DFT results

1. B2 RuTi in Pm-3m, no. 221: DFT (LDA) volume per atom 13.8 Å³/atom [measured: volume 14.42 Å³/atom (diffraction)]
2. aluminum sulfide (Al2S3) in R-3c, no. 167: CHGNet 0.3.0 (machine-learned potential) volume per atom 17.4 Å³/atom
3. Bi1 Fe2 O6 Sb1 in Cm, no. 8, (100) biaxial strain, ε = -1%: SevenNet-0 (machine-learned potential) volume per atom 14.0 Å³/atom
4. tetragonal PbTiO3 in P4mm, -0.8% uniaxial strain along [110]: DFT (PBEsol) volume per atom 12.7 Å³/atom [measured: unstrained PbTiO3 (P4mm): volume 12.62 Å³/atom (298 K, diffraction)]
5. gallium phosphide (GaP) in R-3m, no. 166: DFT (PBE) volume per atom 21.0 Å³/atom [measured: GaP (F-43m): volume 20.24 Å³/atom (diffraction)]
6. As1 Ga2 P1 in Pmn2_1, no. 31: PBE+D3(BJ) volume per atom 21.9 Å³/atom
7. Mg1 O2 Sn1 in Pm, no. 6: MACE-MPA-0 (machine-learned potential) volume per atom 16.8 Å³/atom
8. Cu1 Ga2 In1 O4 in P-6m2, no. 187: MACE-MPA-0+D3(BJ) (machine-learned potential) volume per atom 12.1 Å³/atom
9. Mg1 S1 Se2 Sn2 in P-3m1, no. 164: PET-OMat-S (machine-learned potential) volume per atom 24.7 Å³/atom
10. lautite (CuAsS), (001) biaxial strain, ε = +1%: DFT (LDA) volume per atom 18.6 Å³/atom [measured: unstrained CuAsS (Pnma): volume 19.35 Å³/atom (298 K, diffraction)]
11. Bi4AsO4Br in C2/m: SevenNet-l3i5 (machine-learned potential) volume per atom 20.3 Å³/atom
12. forsterite (magnesium orthosilicate) in Pnma, no. 62, [100] axis strained uniaxially by +1.6%: DFT (r2SCAN) volume per atom 10.4 Å³/atom [measured: unstrained Mg2SiO4 (Pnma): volume 10.34 Å³/atom (diffraction)]